Fe2TaSi (Fm-3m, No. 225) by DFT-r2SCAN => highest magnetic moment on any atom 1.34 μ_B, volume magnetization μ_0M 0.00 T, magnitude of the spin polarization at the Fermi level 0.0 %, energy gain of the FM state over the most stable alternative spin configuration -92.7 meV per magnetic atom
MnP2O5F2 (C2, No. 5) by r²SCAN+U => highest magnetic moment on any atom 4.20 μ_B, volume magnetization μ_0M 0.00 T, energy gain of the FM state over the most stable alternative spin configuration -2 meV per magnetic atom
MnCr2O2F4 (P42/mnm, No. 136) by r²SCAN+U => highest magnetic moment on any atom 4.14 μ_B, volume magnetization μ_0M 0.00 T, energy gain of the FM state over the most stable alternative spin configuration -18 meV per magnetic atom
Ca2YCu3Ge3 (P-62m) by DFT-PBE => mass per unit volume 5.40 g/cm^3, formation energy with respect to competing phases 33 meV per atom, cohesive energy per atom 3.83 eV/atom, Fermi-level density of states 0.45 per eV per atom
ZrCu2As2 (P-3m1, No. 164) by DFT-r2SCAN => net spin moment 0.00 μ_B/atom
Mo2ReSi6 (I4/mmm) by DFT-r2SCAN => atomic volume 13.2 Å³/atom
Cu3O4 (Pnnm, No. 58) by DFT-r2SCAN => current spin polarization P (maximized over direction) 0.0 %, largest altermagnetic band splitting 0.00 eV, mean altermagnetic band splitting 0.000 eV
HfTeSe (P3m1, No. 156) by DFT-HSE06 => theoretical minimum direct band gap 1.31 eV
Tl2Cl3 (thallium sesquichloride) (R-3, No. 148) by r²SCAN+rVV10 => modulus of rigidity 4 GPa, E 12 GPa
ordered Na0.25Li0.75N (Pmma, No. 51), spin-unpolarized by DFT-r2SCAN => atomic volume 10.7 Å³/atom
GdPd6Pt (Fm-3m, No. 225) by DFT-PBE => theoretical electronic band gap 0.00 eV
RbCoCrF6 (C2/m, No. 12) by r²SCAN+U => highest magnetic moment on any atom 2.63 μ_B, volume magnetization μ_0M 0.00 T, energy gain of the FM state over the most stable alternative spin configuration -7 meV per magnetic atom
SOCl2 (sulfurous oxychloride) (P-1, No. 2) by r²SCAN+D4 => atomic volume 25.0 Å³/atom
In2BrCl (Amm2) by DFT-r2SCAN => ε_elec from r2SCAN 6.94
half-Heusler ScNiSb by HSE06 with spin-orbit coupling => bandgap calculated using HSE06 with SOC 0.35 eV, energy separation between the VBM and the split-off band in HSE06 0.155 eV, HSE06 spin-splitting energy ΔE at the VBM 0.000 meV, conduction-band-edge spin splitting calculated with HSE06 3 meV, α_R (CBM, HSE06) 0.17 eV Å, proportion of conduction band edge spin polarization along one axis, HSE06 hybrid functional 50 %; vs experiment: band gap = 0.38 eV (Arrhenius fit of resistivity)
C1b MnPtSn by DFT-r2SCAN => magnitude of the spin polarization at the Fermi level 26 %
YFe(BO3)2 (R32, No. 155) by r²SCAN+U => enthalpy of formation -2.80 eV/atom
LuFeBe4 (P-6m2, No. 187), spin-unpolarized by DFT-r2SCAN => mass per unit volume 6.42 g/cm^3, cohesive energy per atom 4.04 eV/atom, Fermi-level density of states 0.66 per eV per atom
Cu3CrF12 (P21/m, No. 11) by r²SCAN+U => net spin moment 0.00 μ_B/atom
HfFe4Ge2 (Pnnm, No. 58) by DFT-r2SCAN => atomic volume 14.1 Å³/atom
LaMgIn (P63/mmc, No. 194), spin-unpolarized by DFT-r2SCAN => enthalpy of formation -0.47 eV/atom
KNaNbOF5 (Pna21, No. 33) by DFT-r2SCAN => net spin moment 0.00 μ_B/atom
LiCaP7 (P213, No. 198) by DFT-HSE06 => theoretical electronic band gap 3.32 eV
NiCr2O7 (nickel(II) dichromate) (P21, No. 4), metal: Li, role: cathode by r²SCAN+U => average voltage vs. Li down to 1.5 V 2.74 V, gravimetric Li capacity (1.5 V lower cut-off) 781 mAh/g, ΔV/V (Li half-cell, discharged to 1.5 V) 2 %